First-principles data

compound, space group, system, functional, remark, result, lab value
Fe4Co3PtNi2, "Amm2, orthorhombic", -, MACE-MPA-0 (machine-learned potential), -, G_H 74.27 GPa; isotropic Young's modulus in the Voigt–Reuss–Hill (VRH) scheme 195.5 GPa; isotropic Poisson ratio (VRH) 0.316; polycrystalline longitudinal sound velocity 5.276 km s⁻¹; transverse elastic wave velocity in the polycrystal 2.736 km s⁻¹; Debye characteristic temperature from elastic data 399.1 K, -
LaYSi2, "Amm2, orthorhombic", -, HSE06 hybrid DFT, -, polycrystalline longitudinal sound velocity 5.569 km s⁻¹; transverse elastic wave velocity in the polycrystal 3.367 km s⁻¹; Debye characteristic temperature from elastic data 385.7 K, -
CaMgAgGa, "F-43m, cubic", "(110)-oriented surface, slab thickness = 9.8 Å", HSEsol, -, work function φ 3.19 eV, -
Pt2Ag, "P-3m1, trigonal", "(11-20)-oriented surface, slab thickness = 12.4 Å", MACE-MPA-0 (machine-learned potential), -, surface energy σ 1.61 J m-2, -
Hf2S3Se, P21/m, "sheet, 3 layers", MGGAC, doubtful, E_vac − E_VBM 6.77 eV, -
Zn2STe, "Cm, monoclinic", "neutral sulfur antisite on the zinc site (site 2 of 6), 36-site supercell, all Δμ = 0 relative to the elemental phases", DFT-LDA, doubtful: it includes the strain energy of another functional's geometry, defect formation enthalpy ΔH_f 2.22 eV, -
Ge3Si7C2, "P3m1, trigonal", "neutral germanium antisite on the silicon site (site 1 of 7), 36-site supercell, all Δμ = 0 relative to the elemental phases", SevenNet-0 (machine-learned potential), -, defect formation enthalpy ΔH_f 0.05 eV, -
Y3CuSiS7, "P63, hexagonal", "substitutional arsenic on the sulfur site (site 2 of 3), 1 out of 14", DD-r2SCANH, -, calculated maximum gap around the Fermi energy 1.286 eV; calculated gap between the highest occupied and lowest unoccupied levels 0.895 eV; net spin magnetisation per cell 1 μB; highest spin moment of any atom 0.283 μB, -
BeHgZn2S4, "R3m, rhombohedral", "(11-20)-oriented surface, slab thickness = 9.4 Å", vdW-DF2, -, electron affinity χ 4.54 eV, -
barium hexafluoronickelate(IV) (BaNiF6), -, "thin film exposing the (11-20) face, about 11 Å thick, with chlorine in place of the outermost fluorine", HSE12, "doubtful: the run may have ended in a false, metastable or unconverged electronic or spin state", calculated E_gap 0.00 eV, -
FeCoNi3Pt3, "C2/m, monoclinic", -, HSE06 hybrid DFT, -, average DOS within approximately ±0.4 eV of the Fermi level 0.254 states/eV per atom; spin polarisation in the vicinity of the Fermi level -22.91 %; G_H 63.17 GPa; isotropic Young's modulus in the Voigt–Reuss–Hill (VRH) scheme 169.9 GPa; highest spin moment of any atom 3.588 μB; isotropic Poisson ratio (VRH) 0.345, -
CrW5Os2S8, "P1, triclinic", -, r2SCAN+rVV10, doubtful: it includes the strain energy of another functional's geometry, energy relative to the composition-weighted average of W3OsS4 and Cr3OsS4 in their P-1 forms 3.711 meV atom⁻¹, -
potassium chloroaurate (KAuCl4), "P21/c, monoclinic", "(001)-oriented surface, slab thickness = 12.0 Å", r2SCAN meta-GGA, -, electron affinity χ 5.04 eV, -
Ba4SnP, "P4/mmm, tetragonal", -, HSE06 hybrid DFT, -, average DOS within approximately ±0.4 eV of the Fermi level 0.436 states/eV per atom, -
Ni2Cu7, "P-31m, trigonal", "neutral nickel antisite on the copper site (next to 6 Cu and 6 Ni), nickel-rich, 27 atoms/cell", BEEF-vdW, doubtful: it includes the strain energy of another functional's geometry, defect formation enthalpy ΔH_f -0.05 eV, -
Fe4PtNi3, "P4/mmm, tetragonal", "substitutional manganese on the nickel site (site 1 of 3), 1 out of 12", r2SCAN meta-GGA, -, lattice constant a 3.640 Å; lattice constant c 7.260 Å; mean dopant-site bond length (CN = 12) 2.590 Å; change in average atomic volume 1.192 %, -
Ge3Si5, P-4m2, "neutral H interstitial, 32-atom cell, Ge-rich", r2SCAN meta-GGA, -, defect formation enthalpy ΔH_f 1.73 eV, -
Mg3Cd3SSe5, Cm, "Hg substituting for Cd (site 2 of 3), 1 in 9", DSH, -, calculated maximum gap around the Fermi energy 3.087 eV; calculated gap between the highest occupied and lowest unoccupied levels 3.087 eV, -
CaYRh2, "P4/mmm, tetragonal", -, HSE06 hybrid DFT, -, average DOS within approximately ±0.2 eV of the Fermi level 0.328 states/eV per atom; average Fermi velocity 7.529 10⁵ m/s, -
half-Heusler DyPdBi, -, "substitutional silver on the palladium site, 1 out of 8", DFT (PBEsol), "doubtful: the cells may be in different spin or electronic states, so their differences needn't come from the stated change", average DOS within approximately ±0.4 eV of the Fermi level 1.740 states/eV per atom; net spin magnetisation per cell 37.94 μB; highest spin moment of any atom 4.700 μB, -
α-gallium mononitride, -, "substitutional selenium on the gallium site, 1 out of 18", DFT-LDA, -, calculated gap between the highest occupied and lowest unoccupied levels 0.055 eV, -
ZrWO4, "I41/amd, tetragonal", -, rev-vdW-DF2, -, average DOS within approximately ±0.4 eV of the Fermi level 0.682 states/eV per atom, -
Cs3K2RbS6, Imm2, -, HSE06 hybrid DFT, -, calculated E_gap 2.79 eV, -
Ti5Zn2Al, "I4/mmm, tetragonal", "(100)-oriented surface, slab thickness = 9.9 Å", HSE06 hybrid DFT, -, average DOS within approximately ±0.2 eV of the Fermi level 0.694 states/eV per atom, -
Fe7NiB4, "Amm2, orthorhombic", -, r2SCAN meta-GGA, -, average DOS within approximately ±0.4 eV of the Fermi level 0.467 states/eV per atom; spin polarisation in the vicinity of the Fermi level -46.39 %; highest spin moment of any atom 2.658 μB, -
LaCuNiGe2, I-4m2, -, PET-OMat-S (machine-learned potential), -, C44 52.27 GPa; isotropic Poisson ratio (VRH) 0.288; polycrystalline longitudinal sound velocity 4.652 km s⁻¹; transverse elastic wave velocity in the polycrystal 2.538 km s⁻¹; Debye characteristic temperature from elastic data 322.2 K, -
Ta2NbMoB4, "Amm2, orthorhombic", "neutral boron vacancy (site 1 of 3), 24 atoms per supercell", r2SCAN meta-GGA, -, maximum atomic displacement in the host lattice 0.065 Å, -
CaMgTi2O6, "Pmn21, orthorhombic", -, rigid-ion Morse (force field), -, mean atomic volume 10.7 Å³ per atom, -
Zr5Te4, "I4/m, tetragonal", "substitutional hafnium on the zirconium site (7-fold site), 1 out of 15", BEEF-vdW, -, average DOS within approximately ±0.4 eV of the Fermi level 0.682 states/eV per atom, -
Ta2PdS6, "C2/m, monoclinic", -, r2SCAN+D3(BJ), -, "lattice constant a 11.83 Å; lattice constant b 3.277 Å; lattice constant c 9.966 Å; crystallographic density D_x 6.292 g/cm^3; avg. NN distance r_NN 2.399 Å; ∠(a, c) of the conventional cell 115.5 deg", "a = 11.787, b = 3.272, c = 9.971 Å (diffraction, on the paper's own axes)"
Pt2Pd8MgInGe2, "I4/mmm, tetragonal", -, PET-OMat-S (machine-learned potential), -, heat of formation -0.50 eV per atom, -
CaNiSb2, "P4/nmm, tetragonal", "neutral antimony vacancy (4-fold site), 32 atoms per supercell", r2SCAN meta-GGA, -, average DOS within approximately ±0.4 eV of the Fermi level 0.560 states/eV per atom, -